DFT results

EuZn2As2 (P-3m1, trigonal) by r2SCAN+U → ΘCW 17 K; vs measured: Curie-Weiss temperature 20.4 K (powder, ESR intensity)
Ag2NiRhO4 (P2/m, monoclinic) by r2SCAN meta-GGA → ΘCW -30 K, stiffness constant D in the magnon dispersion E = Dq² 792 meV Å², exchange constant A 3.2 pJ/m
Heusler Ru2CrGe by r2SCAN meta-GGA → ΘCW -393 K; vs measured: Curie-Weiss temperature -193 K (Heusler, magnetic susceptibility)
Ta6WFe (I4/mmm, tetragonal) by r2SCAN meta-GGA → ΘCW 178 K
NaBa3Ru2O9 (P63/mmc, hexagonal) by r2SCAN meta-GGA → ΘCW 75 K
BaRhO3 (P63/mmc, hexagonal) by r2SCAN meta-GGA → ΘCW 77 K
Mo2MnB2 (Immm) by r2SCAN meta-GGA → ΘCW 386 K
Ag2CrO2 (P-3m1) by r2SCAN meta-GGA → ΘCW 105 K
Y3ZrCu4 (P4/mmm, tetragonal) by r2SCAN meta-GGA → ΘCW 63 K
EuSn (Cmcm, orthorhombic) by r2SCAN+U → ΘCW 23 K
Co3GaAl2 (P4/mmm, tetragonal) by r2SCAN meta-GGA → ΘCW -286 K
VMoPt2 (Cmmm) by r2SCAN meta-GGA → ΘCW 16 K
V2RhIr (Amm2, orthorhombic) by r2SCAN meta-GGA (remark: The state that began with all its spins parallel has lost its moments, and lies 1.6 meV per spin above this order in r2SCAN, which is far less than parallel spins do in the model. So its spins don't follow the model, and none of these values can be relied on) → ΘCW -212 K
Sr2Eu(BO3)2 (C2/m, monoclinic) by r2SCAN+U → ΘCW -1.1 K
CrRh2 (Cmcm) by r2SCAN meta-GGA → ΘCW -609 K
BaLaFe2O6 (P4/mmm, tetragonal) by r2SCAN meta-GGA → ΘCW -37 K
Co3RuAl4 (P4/mmm, tetragonal) by r2SCAN meta-GGA → ΘCW -306 K
Co8IrS8 (Fm-3m, cubic) by r2SCAN meta-GGA (remark: The state that began with all its spins parallel has lost its moments, and lies 1.9 meV per spin above this order in r2SCAN, which is far less than parallel spins do in the model. So its spins don't follow the model, and none of these values can be relied on) → ΘCW -354 K
MgCrIr2 (P4/mmm, tetragonal) by r2SCAN meta-GGA → ΘCW -271 K
EuB2S4 (P21/c) by r2SCAN+U → ΘCW 1.3 K
Mo2CrGa (Ama2) by r2SCAN meta-GGA → ΘCW 128 K, spin-wave bandwidth 211 meV, speed of the fastest magnons 55 km s⁻¹, min. magnon speed 25 km s⁻¹
Li3Cr3GeO8 (R-3m, rhombohedral) by r2SCAN meta-GGA → ΘCW -256 K
FeB-type EuCu by r2SCAN+U → ΘCW 132 K
VCoIr2 (P4/mmm, tetragonal) by r2SCAN meta-GGA → ΘCW -138 K, spin-wave bandwidth 279 meV
VCoP (Pnma, orthorhombic) by r2SCAN meta-GGA (remark: The state that began with all its spins parallel has moments of quite other sizes, and lies 33 meV per spin above this order in r2SCAN, which is far less than in the model. So its spins don't follow the model, and none of these values can be relied on) → ΘCW -252 K, spin-wave bandwidth 170 meV, speed of the fastest magnons 40 km s⁻¹
TiV5Ga2 (P-4m2) by r2SCAN meta-GGA → ΘCW -90 K
SrEu2AsCl3 (P4/mmm, tetragonal) by r2SCAN+U → ΘCW -11 K
EuRhGe3 (I4mm) by r2SCAN+U → ΘCW -24 K; vs measured: Curie-Weiss temperature -11 K (along c, with the field along [001], from the magnetic susceptibility, on a single crystal)
Y2MnAgC (P4/mmm) by r2SCAN meta-GGA → ΘCW 375 K
berthierite (FeSb2S4) by r2SCAN meta-GGA → ΘCW -156 K
CoCrI6 (C2/c, monoclinic) by r2SCAN meta-GGA → ΘCW 46 K
Sc2CrHfS6 (R3, rhombohedral) by r2SCAN meta-GGA → ΘCW 3.3 K